r2SCAN predicts that orthorhombic U2ZrB2N3 (Cmmm, no. 65) has a maximum magnetic moment on an individual atom of 1.19 Bohr magnetons, a spontaneous magnetization of 0.00 T, a magnitude of the spin polarisation P at the Fermi energy of 0.0 % and a lowest energy among non-FM spin configurations, referenced to FM of -30 meV per magnetic atom. r²SCAN+U gives cubic strontium nickel oxide (SrNiO2) (Fd-3m, no. 227) a mean atomic volume of 12.5 Å^3/atom. Measurements on SrNiO2 (Cmcm) find a volume of 14.34 Å³/atom (diffraction). r2SCAN predicts that trigonal rubidium lithium chromium oxide (RbLiCrO4) (P31c, no. 159) has a volumetric mass density of 3.02 g/cc, a decomposition energy (negative if stable) of -11 meV atom⁻¹ and an E_coh of 4.61 eV atom⁻¹. r²SCAN+rVV10 predicts that CsHg2AuI6 (P1) has a total magnetic moment per atom of 0.00 μ_B/atom.